formula & symmetry & case & method & remark & theoretical band gap [eV] & measured \\
\hline
anatase HfO2 & I41/amd & (001) surface, 10.5 Å film & HSE06@PBE & - & 5.5 & HfO2 (phase not stated): band gap 6.0 eV (gate dielectric) \\
L10 CoPt & P4/mmm & (110) surface, 11.3 Å film & PBEsol & - & 0.0 & bulk CoPt (phase not stated): band gap 0 eV (metallic, no gap) \\
HfZrO$_4$(010) slab & Pmmn & thickness t = 5.4 Å & HSE06@PBE & - & 4.3 & - \\
GaAl$_2$As$_3$(11-20) slab & P3m1 & thickness t = 8.0 Å & PBEsol & - & 1.0 & - \\
Sn$_3$SiGe$_4$ & Fmm2 & - & PBE & - & 0.0 & - \\
Ta3Ge2Si4 & C2 & (001) surface, 20.0 Å film & PW91 & - & 0.0 & - \\
β-quartz GeO$_2$ & - & - & HSE06@PBE & - & 4.9 & GeO2 (rutile, P42/mnm): band gap 4.6 eV \\
Cd$_3$SeTe$_2$(010) slab & Imm2 & thickness t = 6.9 Å & PBEsol & - & 1.4 & - \\
Al3BSb4 & P-43m & - & PBEsol & doubtful: the gap is so narrow that the bands may be crossed or inverted & 0.0 & - \\
orthorhombic GeS & - & atomically thin sheet, N = 3 layers & HSE06@PBE & - & 1.9 & GeS (Pnma): band gap 1.6 eV (nanostructure, 60 layers, absorption edge) \\
TiNbGe$_2$Si$_2$ & F222 & - & PBEsol & - & 0.0 & - \\
CdSnMoO$_6$ & P312 & - & PBE & - & 1.9 & - \\
CdZnSb$_3$I(010) slab & Cc & thickness t = 5.0 Å & PBE & - & 0.9 & - \\
BiTeI & P3m1 & atomically thin sheet, N = 2 layers & PBE+D3(BJ) & - & 1.2 & bulk BiTeI (trigonal polar layered, P3m1): band gap 0.36 eV (optical spectroscopy) \\
HfWNi$_4$(100) slab & C2/m & thickness t = 7.8 Å & PBE & - & 0.0 & - \\
SnSi3 & C2/m & (110) surface, 3.9 Å film, hydrogen-capped & PBE0@PBE & - & 4.4 & - \\
Sc$_2$InN$_3$ & P-3m1 & - & PBEsol & - & 0.9 & - \\
monoclinic NiP$_2$(001) slab & - & thickness t = 7.3 Å & HSE06 & doubtful & 0.0 & bulk NiP2 (C2/c): optical gap 0.73 eV (300 K, direct) \\
wurtzite GaAs(10-10) slab & P6$_3$mc & thickness t = 6.9 Å & HSE06@PBE & - & 1.8 & bulk GaAs (F-43m): band gap 1.4 eV (300 K) \\
WCr$_2$P$_3$(11-20) slab & P-6m2 & thickness t = 7.8 Å & PBEsol & doubtful & 0.0 & - \\
Nb(111) slab & - & thickness t = 3.8 Å & PBE & - & 0.0 & bulk Nb (Im-3m): band gap 0 eV (a metal, no gap) \\
Cs3P2BrCl8 & C2/m & - & rSCAN & - & 2.3 & - \\
SnGeSe$_2$ & Pmc2$_1$ & atomically thin sheet, layer number N = 1 & PBE & - & 1.0 & - \\
ScS & - & (110)-oriented film, slab thickness of about 9 Å & r2SCAN & - & 0.0 & - \\
W$_3$Se$_5$S & - & atomically thin sheet & optB88-vdW & - & 1.6 & - \\
Zn$_2$AsI(11-20) slab & P3m1 & thickness t = 4.2 Å & PBEsol & - & 2.7 & - \\
Al$_2$AsSb(11-20) slab & R3m & thickness t = 10.5 Å & r2SCAN & - & 0.7 & - \\
Ni$_2$GaAl(110) slab & Fm-3m & thickness t = 6.1 Å & r2SCAN & - & 0.0 & - \\
TiSnSe$_4$(110) slab & Imma & thickness t = 5.2 Å & r2SCAN & - & 0.7 & - \\
Hf$_3$S$_5$Se & Cm & atomically thin sheet, layer number N = 1 & GLLB-SC & - & 1.9 & bulk Hf3S5Se (alloy, P-3m1): band gap 1.73 eV (300 K, optical absorption edge) \\
SrBiSbO$_6$(11-20) slab & P312 & thickness t = 8.2 Å & HSE06@PBE & - & 2.6 & - \\
B1 BaTe(110) slab & - & thickness t = 12.5 Å & PBE & - & 1.2 & - \\